Calculated properties

SrCuSeF (P4/nmm), on the lattice of SrCuSF / HSEsol (remark: doubtful) / hole mass (harmonic mean over directions): 0.611 m_e
WO₃ (P4̄2₁m) / SOGGA11 (remark: doubtful) / hole mass (harmonic mean over directions): 1.777 m_e
CaMg₂S₃ (C2/m) / TASK / hole mass (harmonic mean over directions): 0.610 m_e
MgBeCd₂Te₄ (P3m1) / r2SCAN meta-GGA / hole mass (harmonic mean over directions): 0.365 m_e / shear modulus (Hill average): 15.26 GPa / Young's modulus (Hill average): 40.85 GPa / elastic constant C11: 60.07 GPa / elastic constant C12: 32.03 GPa
Sr₂CdO₂I₂ (C2/m) / DFT-LDA / hole mass (harmonic mean over directions): 1.099 m_e / shear modulus (Hill average): 20.28 GPa / Young's modulus (Hill average): 52.98 GPa / Poisson's ratio (Hill average): 0.306 / longitudinal speed of sound in a polycrystal: 3.587 km/s
WSe₂ (P6̄m2), -3% (0001) biaxial strain / GFN1-xTB (tight binding) (remark: doubtful: it relaxed to a cell whose proportions differ from the given one's by over 8%) / hole mass (harmonic mean over directions): 1.087 m_e / energy relative to the unstrained cell: 22.83 meV/atom / mean in-plane stress, positive in tension: -6.633 GPa [experiment: WSe2 (single layer, P63/mmc): hole mass = 0.54 m_e (monolayer, film, ARPES)]
BSe (R-3m), at 2 GPa / rev-vdW-DF2 / hole mass (harmonic mean over directions): 0.479 m_e
BaLuTe₂Cl (P4/mmm) / r2SCAN meta-GGA / hole mass (harmonic mean over directions): 0.375 m_e / shear modulus (Hill average): 24.00 GPa / Young's modulus (Hill average): 60.77 GPa / elastic constant C11: 89.48 GPa / elastic constant C12: 23.85 GPa
C₁₄H₁₈Br₂At₂N₂ (P1̄), uniaxial strain ∥ [100]: -1.5% / GGA-PBEsol (remark: doubtful: the cell isn't fully relaxed) / hole mass (harmonic mean over directions): 4.240 m_e / energy relative to the unstrained cell: 0.181 meV/atom / uniaxial stress, positive in tension: -0.133 GPa
Rb₂GeBr₄ (I4/mmm) / DFT-LDA / hole mass (harmonic mean over directions): 0.147 m_e
NaLiTiF₆ (P312) / GGA-PBEsol (remark: doubtful) / hole mass (harmonic mean over directions): 2.450 m_e
R-Nb₂O₅, +1.5% equibiaxial strain in (100), other strain components zero / r2SCAN meta-GGA / hole mass (harmonic mean over directions): 2.000 m_e
LiGaO₂ (R3̄m) / r2SCAN meta-GGA (remark: doubtful) / hole mass (harmonic mean over directions): 1.407 m_e
GeSnSeTe (P6₃mc) / HLE17 / hole mass (harmonic mean over directions): 0.446 m_e
YInAl₂O₆ (Cm) / GGA-PBEsol / hole mass (harmonic mean over directions): 1.738 m_e
Lu₂Se₃ (R3̄m) / rev-vdW-DF2 / hole mass (harmonic mean over directions): 0.565 m_e / median energy of the optical transitions: 4.655 eV
HgScAlSe2Te2 (C2), on the lattice of HgAlGaSe2Te2 / GGA-PBEsol / hole mass (harmonic mean over directions): 0.962 m_e
Zn2SSe (Cm), -0.5% uniaxial strain along [100] / GGA-PBEsol / hole mass (harmonic mean over directions): 0.333 m_e / energy relative to the unstrained cell: 0.163 meV/atom / uniaxial stress, positive in tension: -0.421 GPa
Y₂CuAgO₄ (P6̄m2) / GGA-PBEsol (remark: doubtful) / hole mass (harmonic mean over directions): 4.637 m_e
Nb₂Sn₃S₁₀ (C2/m), sheared by +3% between the [010] and [100] axes / r2SCAN+D3(BJ) (remark: doubtful) / hole mass (harmonic mean over directions): 0.920 m_e
karrooite (MgTi2O5) (Cmcm), -0.8% biaxial strain in the (010) plane / r2SCAN meta-GGA / hole mass (harmonic mean over directions): 1.049 m_e / energy relative to the unstrained cell: 1.585 meV/atom / mean in-plane stress, positive in tension: -2.524 GPa
Zn₂Sb₂O₇ (C2/m), uniaxial strain ∥ [001]: +1.2% / r2SCAN meta-GGA / hole mass (harmonic mean over directions): 2.835 m_e / energy relative to the unstrained cell: -0.078 meV/atom / uniaxial stress, positive in tension: 0.460 GPa
In2Ga3P4As (Cm), at 4 GPa / GGA-PBEsol / hole mass (harmonic mean over directions): 0.184 m_e
Al₅N₃O₃ (Pmm2) / GGA-PBEsol (remark: doubtful) / hole mass (harmonic mean over directions): 2.357 m_e